P in Cmce / optB86b-vdW / volume 19.0 Å³ per atom; vs experimental value: volume 19.03 Å³/atom (293 K, diffraction)
Sn2AlTaO6 in P4/mmm / MACE-MPA-0 (machine-learned potential) / volume 12.4 Å³ per atom
LaYPt4Si4 in Cmmm / PET-OMAD-S (machine-learned potential) / volume 17.9 Å³ per atom
ordered Ge0.25Si0.75 in P3m1, +1.5% biaxial strain in the (0001) plane / LDA / volume 20.8 Å³ per atom
Sn2PbSi5 in Pm / SevenNet-0 (machine-learned potential) / volume 26.6 Å³ per atom
antiperovskite OSnSr3, -2% uniaxial strain along [110] / PET-MAD-S 1.6 (machine-learned potential) / volume 27.1 Å³ per atom
ordered Hf0.5Zr0.5O2 in C2/m / PBE / volume 11.0 Å³ per atom
monoclinic potassium chlorostannate / r2SCAN / volume 28.3 Å³ per atom; vs experimental value: K2SnCl6 (P4/mnc): volume 27.61 Å³/atom (diffraction)